HoCoSi (No. 129); revTPSS; E_form: -0.81 eV per atom
Mg2HgSe3 (No. 119); r²SCAN+rVV10; E_form: -1.03 eV per atom
BaZnOTe (No. 186); r²SCAN+rVV10; E_form: -1.85 eV per atom
La3BiO6 (No. 199); r2SCAN; E_form: -3.08 eV per atom
YRh2 (No. 227); r2SCAN; E_form: -0.77 eV per atom; vs observed: formation enthalpy = -196 kJ/mol (by direct-synthesis calorimetry)
Zn4TeS3 (No. 31); r²SCAN+rVV10; E_form: -0.83 eV per atom
Bi2NiO6 (P42/mnm); r²SCAN+rVV10; E_form: -1.04 eV per atom
NiIn15Se16S8 (No. 8); r²SCAN+rVV10; E_form: -0.57 eV per atom
RhTi7(CO3)16 (P-1); r2SCAN; E_form: -1.86 eV per atom
Sr2VO(PO4)2 (No. 9); r2SCAN; E_form: -2.96 eV per atom
Ba3Ta4O12F2 (No. 166); r2SCAN; E_form: -3.34 eV per atom
KSnAs (No. 186); HSE06+D3; E_form: -0.47 eV per atom
Cd5OS4 (No. 119); HSE06; E_form: -0.79 eV per atom
ScPt2Cu (No. 123); r2SCAN; E_form: -0.95 eV per atom
Sr2MgAg2 (No. 15); r2SCAN; E_form: -0.25 eV per atom
CuCoP2O7 (No. 1); r²SCAN+U; E_form: -2.00 eV per atom
Ta54O (No. 115), treated as non-magnetic; r2SCAN; E_form: -0.06 eV per atom
Ca2PdGa3 (No. 8); r2SCAN; E_form: -0.69 eV per atom
In2SnS (No. 122); HSEsol; E_form: -0.25 eV per atom
CaRhBi2 (No. 63); r²SCAN+rVV10; E_form: -0.44 eV per atom
Mg7MoBe8Si16P32 (I-4); r2SCAN; E_form: -0.40 eV per atom
Ca23Ge4VO32 (No. 65); HSE06; E_form: -2.75 eV per atom
ZrAs (No. 109); r2SCAN; E_form: -1.20 eV per atom
TlSbSeS (No. 2); r²SCAN+rVV10; E_form: -0.39 eV per atom